DFT results

Formula; Symmetry; Method; Remark; Result; lab value
CaInAs; P63/mmc; DFT-r2SCAN; doubtful; DOS within ~0.2 eV of E_F 0.471 states/eV per atom; -
ordered HgS0.5Te0.5; R3m; AM05; -; DOS within ~0.2 eV of E_F 0.081 states/eV per atom; -
B2 AuZn; Pm-3m; DFT-PBE; -; "DOS within ~0.2 eV of E_F 0.237 states/eV per atom; mean magnitude of the group velocity on the Fermi surface 14.88 10⁵ m/s; Voigt–Reuss–Hill shear modulus 19.07 GPa; modulus of elasticity (Hill average) 54.31 GPa; elastic stiffness coefficient c11 124.3 GPa; elastic stiffness coefficient c12 116.7 GPa"; C11 147.4 GPa (single crystal, experiment), C12 133.9 GPa (single crystal, experiment)
TiTaSiGe; Pmmm; DFT (LDA); -; DOS within ~0.2 eV of E_F 0.483 states/eV per atom; -